Q: What does SevenNet-0 (machine-learned potential) give for PdNi₆Ag₃Sn₂ (#164)?
A: The Hill shear modulus is 16.80 GPa, the polycrystalline Young's modulus (Hill) is 48.41 GPa, the second-order elastic constant C11 is 184.1 GPa, the second-order elastic constant C12 is 118.2 GPa, the second-order elastic constant C13 is 101.1 GPa and the second-order elastic constant C33 is 218.1 GPa.

Experiment gives C8H4Cl2N2 (C2/c) a = 3.828, b = 18.905, c = 10.887 Å (120 K, X-ray diffraction, on the paper's own axes).
Task: estimate the r²SCAN+D3(BJ) result for C₈H₄Cl₂N₂ (#15).
Answer: cell length b 18.83 Å, c-axis lattice parameter 10.73 Å, volumetric mass density 1.728 g/cc, avg. NN distance r_NN 1.251 Å, conventional-cell β 95.28 degrees and shortest C nearest-neighbour distance 1.083 Å

Task: estimate the MACE-MPA-0 (machine-learned potential) result for HfV₂N₃ (#11).
Answer: average volume per atom 9.9 Å3/atom

Q: What does DFT-PBEsol give for TlCoCl₃ (#194) (↑↑↓↓)?
A: The net spin moment is 0.00 Bohr magnetons per atom.

Task: estimate the HSE06@PBE result for Ga2AlPAs2 (Imm2) (-2% biaxial strain in the (010) plane).
Answer: calculated E_g^dir 1.950 eV

Task: estimate the WC result for Pt3CuAl3 (R3m).
Answer: density of states within about 0.2 eV of the Fermi energy 0.450 states/eV per atom

Task: estimate the DFT-PBEsol result for Tl₂YBiS₄ (#10) (lattice parameters set to K₂YBiS₄ values).
Answer: Hill shear modulus 26.18 GPa, polycrystalline Young's modulus (Hill) 66.59 GPa, VRH Poisson's ratio 0.272, longitudinal wave speed c_L in a polycrystal 3.529 km s⁻¹ and isotropic aggregate V_S 1.976 km s⁻¹

Q: What does DFT-HSE06 give for In₃VO₄ (#44)?
A: The calculated E_gap is 1.45 eV.

Experiment gives unstrained C (Fd-3m) a refractive index of 2.4173 (at 589.3 nm).
Task: estimate the rev-vdW-DF2 result for rhombohedral graphite (C) (uniaxial ε_[112̄0] = +1%, ε_⊥ = 0).
Answer: R at 589 nm 28.22 %, optical constant n at 589 nm 2.578, k at 589 nm 1.250, optical constant n at 193 nm 0.961 and k at 193 nm 0.400

Task: estimate the BEEF-vdW result for SiGe₁₀C₃ (#44) (remark: doubtful: it includes the strain energy of another functional's geometry).
Answer: E_f 0.62 eV/atom

Task: estimate the DFT-PBEsol result for Eu₃HgSTe₃ (#160).
Answer: average volume per atom 29.3 Å3/atom

Q: What does DFT-PBEsol give for Fe₃Pt₁₂Al (#123) (remark: not the ground state)?
A: The density of states within about 0.4 eV of the Fermi energy is 0.980 states/eV per atom, the spin polarization ratio near the Fermi energy is -30.29 % and the largest on-site spin moment is 3.290 μB.

Task: estimate the HSE06+D3 result for tetradymite-type Bi₂Se₂Te.
Answer: m_e* 0.15 m0

Q: What does DFT-PBEsol give for ordered Cd₀.₃₇₅Zn₀.₆₂₅Te (#160)?
A: The E_f is -0.37 eV/atom.

Q: What does DFT-HSE06 give for V₄CrTe₄ (#87)?
A: The calculated E_gap is 0.68 eV.

Task: estimate the DFT-HSE06 result for ordered Cd₀.₄Hg₀.₆S₀.₈Se₀.₂ (#44).
Answer: calculated E_g^dir 0.886 eV

Q: What does DFT-PBEsol give for PdRuF6 (P-3)?
A: The density of states within about 0.4 eV of the Fermi energy is 0.563 states/eV per atom, the spin polarization ratio near the Fermi energy is -34.22 % and the largest on-site spin moment is 0.949 μB.

Task: estimate the rSCAN result for NbRh₂Zn (#139).
Answer: average volume per atom 14.6 Å3/atom

Task: estimate the AM05 result for Mo₃Sb (#223) ((001) plane strained biaxially by +3%).
Answer: calculated E_gap 0.00 eV

When SiO2 (P3221) is measured, the volume is 12.55 Å³/atom (diffraction).
Task: estimate the DFT-PBEsol result for SiO₂ (#62).
Answer: average volume per atom 8.5 Å3/atom

Task: estimate the DFT-PBEsol result for Hf₄AuCu₂Ga (#166).
Answer: E_f -0.27 eV/atom

Task: estimate the DFT-r2SCAN result for Cd5MgS3Te3 (Cm).
Answer: average volume per atom 29.6 Å3/atom

Task: estimate the rVV10 result for C₈H₁₆N₂O₈S₂ (#2) (under 4.5 GPa) (remark: doubtful).
Answer: directionally averaged hole effective mass (harmonic mean) 6.012 m0

Task: estimate the HISS result for Ba₂PtCu (#160) ((0001) plane strained biaxially by -1.5%).
Answer: average volume per atom 37.1 Å3/atom